Within CHGNet 0.3.0 (machine-learned potential), Co1 O1 Pt1 Se1 [R3m] (uniaxial strain ε = +3% along [11-20]) is found to have a mean atomic volume of 15 Å³/atom.

Within MACE-MPA-0 (machine-learned potential), K3Ta2NbO9 [P4/mmm] is found to have a mean atomic volume of 13 Å³/atom.

Within GGA-PBEsol, ordered Ge0.125Si0.875 [R3m] (uniaxial strain ε = -3% along [0001]) is found to have a mean atomic volume of 20 Å³/atom.

KTaO3 [Pm-3m] (+2% biaxial strain in the (001) plane) was studied in vdW-DF-cx, where its mean atomic volume equals 13 Å³/atom. In experiments on unstrained KTaO3 (Pm-3m), the volume is 12.69 Å³/atom (298 K, diffraction).

Ge3Si7 [R3m] (+3% biaxial strain in the (0001) plane) was studied in Tersoff (force field), where its mean atomic volume equals 22 Å³/atom.

Within rigid-ion Morse (force field), ordered Si0.75Ge0.25O2 [R-3] is found to have a mean atomic volume of 8 Å³/atom.

Within GFN1-xTB (tight binding), S1 Se1 W1 [R3m] is found to have a mean atomic volume of 18 Å³/atom.

Within revPBE, rock-salt CdTe [Fm-3m] is found to have a mean atomic volume of 30 Å³/atom. In experiments on CdTe (F-43m), the volume is 34.01 Å³/atom (diffraction).

SnSiO4 [P2] was studied in SevenNet-0+D3(BJ) (machine-learned potential), where its mean atomic volume equals 14 Å³/atom.

Within GGA-PBEsol, C5 Ti4 W1 [R-3m] (-0.75% isotropic strain within the (0001) plane) is found to have a mean atomic volume of 10 Å³/atom.

Si11 Sn1 [P3m1] was studied in GFN1-xTB (tight binding), where its mean atomic volume equals 23 Å³/atom.

Within MACE-MPA-0+D3(BJ) (machine-learned potential), Br1 I1 Ni1 [R3m] (+1.5% isotropic strain within the (0001) plane) is found to have a mean atomic volume of 26 Å³/atom.

Within GGA-PBEsol, Ga [Cmce] (uniaxial strain ε = +2.4% along [010]) is found to have a mean atomic volume of 20 Å³/atom. Measurements on unstrained Ga (Cmce) find a volume of 19.47 Å³/atom (diffraction).

ordered In0.75Al0.25N [Pc] (+1% isotropic strain within the (001) plane) was studied in r²SCAN, where its mean atomic volume equals 14 Å³/atom.

Al2 C1 S1 [R3m] (uniaxial strain ε = -1% along [1-100]) was studied in GGA-PBEsol, where its mean atomic volume equals 15 Å³/atom.

C1 Cl2 P2 Sr2 [C2/m] (-2% isotropic strain within the (001) plane) was studied in DFT-LDA, where its mean atomic volume equals 25 Å³/atom.

Cd1 Cu2 O4 Pb1 [P4mm] was studied in rev-vdW-DF2, where its mean atomic volume equals 15 Å³/atom.

lime (CaO) (at 4 GPa) was studied in PW91, where its mean atomic volume equals 14 Å³/atom. In the lab, CaO (Fm-3m) at ambient pressure shows a volume of 13.94 Å³/atom (298 K, diffraction).

Al1 B5 N6 [P-62m] (+3% isotropic strain within the (0001) plane) was studied in GFN1-xTB (tight binding), where its mean atomic volume equals 11 Å³/atom.

Ba1 Bi1 Hf1 Na1 O6 [P42/mmc] was studied in r²SCAN, where its mean atomic volume equals 14 Å³/atom.

Within DFT-LDA, spinel MgTi2O4 (at 10 GPa) is found to have a mean atomic volume of 10 Å³/atom.

WZr2SnS8 [C2/m] was studied in PET-OMAD-S (machine-learned potential), where its mean atomic volume equals 22 Å³/atom.

Within GGA-PBEsol, Co4 Mn1 Ni3 [P-4m2] is found to have a mean atomic volume of 11 Å³/atom.

bct Sn [I4/mmm] was studied in GGA-PBEsol, where its mean atomic volume equals 26 Å³/atom. In experiments on it, the volume is 29.51 Å³/atom (diffraction).